Simulation summary

ScAuO3 (Cmmm) / DFT-PBEsol / conduction-band effective mass 3.98 mₑ
KSnFI2 (P2_1/m, monoclinic) / optB88-vdW / formation energy per atom -1.87 eV per atom
AlB2Sb3 (P3m1, trigonal) / PET-MAD-S 1.6 (machine-learned potential) (remark: without LO-TO splitting) / top zone-centre optical mode 590 1/cm
GaAl6BN8 (P-4m2) / TM / formation energy per atom -1.19 eV per atom
GaAl2As2Bi (I-4m2, tetragonal) / DFT-PBEsol / atomic volume 25.6 A^3/atom
Mg3Y3PtSi2 (P-62m, hexagonal) / PET-OMat-S (machine-learned potential) / Voigt–Reuss–Hill shear modulus 52.59 GPa / VRH Young's modulus 128.7 GPa / c11 141.0 GPa / c12 34.98 GPa / c13 54.12 GPa / c33 128.9 GPa
Cu3Au-type Ni3In / DFT-PBEsol / lowest optical phonon frequency at Γ (imaginary shown as negative) 133.8 1/cm
La2Rh (R-3m, rhombohedral) / PET-OMat-S (machine-learned potential) / Voigt–Reuss–Hill shear modulus 10.45 GPa / VRH Young's modulus 26.73 GPa / c11 55.13 GPa / c12 26.06 GPa / c13 18.10 GPa / c33 13.78 GPa
Zr5SiN8 (R-3m, rhombohedral) / PET-OMat-S (machine-learned potential) / atomic volume 12.9 A^3/atom
CaPdF6 (Fm-3m, cubic) / DFT-HSE06 (remark: doubtful) / conduction-band effective mass 1.62 mₑ
PtP2 (platinum diphosphide) (Pa-3, cubic), lattice fixed to that of PtAs2 / DFT-r2SCAN / calculated smallest valence-to-conduction band gap at the same k-point 1.188 eV
VPt (P21/m) / CHGNet 0.3.0 (machine-learned potential) / atomic volume 14.3 A^3/atom; vs experiment: VPt (P4/mmm): volume 14.08 Å³/atom (diffraction)
Ga2BAlN3As (Pm, monoclinic) / DFT (LDA) / atomic volume 11.6 A^3/atom
VPd (P4/mmm, tetragonal) / PET-OMat-S (machine-learned potential) / atomic volume 14.2 A^3/atom
SrHfSi2O7 (Cmcm, orthorhombic) / DFT-r2SCAN / lowest optical phonon frequency at Γ (imaginary shown as negative) 62.12 1/cm / average high-frequency dielectric constant 3.005 / directionally averaged long-wavelength refractive index 1.734
HfPt2Se5Te (P3m1, trigonal), -1.6% (0001) biaxial strain / vdW-DF3-opt2 / mean density of states in a window of roughly ±0.2 eV centred on EF 0.176 states/eV per atom / strain-induced change in total energy 5.286 meV/atom / average of the two in-plane principal stresses (tension taken as positive) -2.231 GPa
TiMnRhPb (F-43m, cubic) / DFT-PBEsol / atomic volume 15.1 A^3/atom
RbMgSbI6 (P312, trigonal), at p = 2 GPa / RS-DDH / calculated VBM–CBM gap 3.41 eV
FrLi3S2 (P-3m1, trigonal) / DFT-r2SCAN (remark: without LO-TO splitting) / top zone-centre optical mode 666 1/cm
LaYLuAlO6 (R3, rhombohedral) / DFT-PBEsol / static dielectric constant 24.5
TiAgAl5 (P4/mmm, tetragonal) / optB86b-vdW / mean density of states in a window of roughly ±0.2 eV centred on EF 0.382 states/eV per atom
Ag2CaPbBr6 (R3), on the lattice of Na2CaPbBr6 / DFT-r2SCAN (remark: without LO-TO splitting) / top zone-centre optical mode 166 1/cm
Ca4Mg (I4/m, tetragonal) / DFT (LDA) / atomic volume 36.3 A^3/atom
LiCuGa2Se4 (I-4) / TASK / directionally averaged hole effective mass (harmonic mean) 0.666 mₑ
PbMgO2 (Pnma, orthorhombic), at p = 8 GPa / DFT-PBEsol / atomic volume 13.0 A^3/atom
GaPOSe2S (P1) / DFT-PBEsol / bulk modulus B 24 GPa
Ti3WN2 (Imma, orthorhombic) / DFT (LDA) / atomic volume 11.8 A^3/atom
LaNi2PC (Cmcm, orthorhombic) / DFT-PBEsol / formation energy per atom -0.50 eV per atom
Na3LiCu4S4 (C2/m, monoclinic) / DFT-r2SCAN / conduction-band effective mass 0.18 mₑ
GaAl2B2P5 (R3m, rhombohedral) / DFT-r2SCAN / calculated smallest valence-to-conduction band gap at the same k-point 1.137 eV
MnNi3Ga2 (P-3m1, trigonal), +0.75% (0001) biaxial strain / DFT-r2SCAN (remark: without LO-TO splitting) / top zone-centre optical mode 267 1/cm
laurite (ruthenium disulfide) / DFT-PBEsol / atomic volume 14.5 A^3/atom; vs experiment: volume 14.72 Å³/atom (diffraction)